Task: estimate the r2SCAN+D3(BJ)-ATM result for a 2D slab of sodium hexachlorozirconate [R-3] (thickness of 2 layers).
Answer: CBM depth below vacuum 4.26 eV

Q: What does HSE06 give for the (010) facet of VNbO4 [Pbcn] (5.7 Å thick layer)?
A: The CBM depth below vacuum is 4.15 eV.

Q: What does PET-OMAD-S (machine-learned potential) give for TiPdZnAl [F-43m]?
A: The softest optical mode frequency at q = 0 (negative if unstable) is 115.6 cm⁻¹.

Q: What does r²SCAN give for rock-salt CrN [Fm-3m] (remark: not the ground state)?
A: The density of states N(E) averaged over approximately EF ± 0.4 eV is 0.581 states/eV per atom, the electron spin polarization in an energy window around EF is 77.41 % and the largest local spin magnetic moment μ_spin is 2.715 μ_B.
In experiments on it, the ordered moment is 2.4 μB (for Cr, in the orthorhombic phase below the Néel point, by neutron diffraction).

Q: What does PBEsol give for americium(III) chloride [P63/m]?
A: The volume is 23.9 A^3/atom.
As measured, it has a volume of 24.86 Å³/atom (diffraction).

Q: What does PBEsol give for the (110) facet of Sc2PdAg [P4/mmm] (14.1 Å thick layer)?
A: The work function φ is 3.58 eV.

Q: What does LDA give for Sn replacing Bi (SnBi) in Y2Ge2Bi [P4/mbm] (sublattice concentration 1/6)?
A: The density of states N(E) averaged over approximately EF ± 0.4 eV is 0.533 states/eV per atom.

Task: estimate the BEEF-vdW result for the (100) facet of InGa3Al2P6 [C2] (11.7 Å thick layer).
Answer: theoretical direct gap Eg,dir 1.383 eV

Task: estimate the HSE06 result for Cd replacing Ga (CdGa) (site 1 of 3) in Ga5Al2Sb7 [P1] (sublattice concentration 1/10).
Answer: substitution energy 0.89 eV

Q: What does PBEsol give for ordered Mo0.5W0.5O3 [P4mm]?
A: The formation energy is -2.10 eV atom⁻¹.

Task: estimate the PBEsol result for the (100) facet of SrMg2AuGa [I4mm] (8.9 Å thick layer).
Answer: density of states N(E) averaged over approximately EF ± 0.2 eV 0.679 states/eV per atom

Task: estimate the AM05 result for substitutional Bi (BiCu) in fcc copper (sublattice concentration 1/27) (remark: doubtful: it includes the strain energy of another functional's geometry).
Answer: substitution energy 1.67 eV

Task: estimate the vdW-DF result for TaSi3Ge4 [P-43m].
Answer: formation energy 0.40 eV atom⁻¹

Task: estimate the HISS result for Cl replacing F (ClF) (site 1 of 2) in In2ZrF6 [C2/m] (sublattice concentration 1/18).
Answer: theoretical widest band gap in the vicinity of the Fermi level 4.039 eV and theoretical electronic gap between occupied and empty levels 4.039 eV

Q: What does LDA give for N substituting for O (site 2 of 3) in ZrMoO5 [C2/c] (10% N)?
A: The theoretical widest band gap in the vicinity of the Fermi level is 1.799 eV and the theoretical electronic gap between occupied and empty levels is 0.584 eV.

Task: estimate the vdW-DF3-opt1 result for a (001) film of Sc2N (about 7 Å thick, with Ga for the outermost Sc).
Answer: work function φ 3.32 eV

Task: estimate the WC result for HfZr3CN3 [Pm-3m].
Answer: density of states N(E) averaged over approximately EF ± 0.4 eV 0.308 states/eV per atom

Task: estimate the HISS result for the (010) surface of Ga2AlB2As5 [Cm] (7.4 Å film).
Answer: theoretical direct gap Eg,dir 1.760 eV

Task: estimate the r²SCAN result for Pd3Ni3AgAu2In6 [R3].
Answer: formation energy -0.29 eV atom⁻¹

Task: estimate the HSE12s result for BaPb3 [R-3m].
Answer: theoretical electronic band gap 0.00 eV
Measurements on it find a band gap of 0 eV (a metal, no gap).

Task: estimate the LDA result for Al3GaTe10 [Cm] (remark: doubtful: it includes the strain energy of another functional's geometry).
Answer: formation energy -0.26 eV atom⁻¹

Task: estimate the HSE06 result for the (101) facet of YPdAs2 [P4/nmm] (11.1 Å thick layer).
Answer: density of states N(E) averaged over approximately EF ± 0.2 eV 0.400 states/eV per atom

Q: What does SG4 give for a neutral In-on-Te antisite defect (InTe) (next to 2 Bi and 4 In) in In3BiTe4 [I4/mmm] (simulation box of 32 atoms)?
A: The density of states N(E) averaged over approximately EF ± 0.4 eV is 0.434 states/eV per atom.

Task: estimate the LDA result for the (010) facet of CrPdAs [Pnma] (7.5 Å thick layer).
Answer: work function φ 4.87 eV